Measurements on Nd3GaO6 (Cmc21) find a volume of 14.77 Å³/atom (diffraction). We ran HSE06 on orthorhombic Nd3GaO6 [Cmc2_1] and found that its volume is 14.9 Å³ per atom.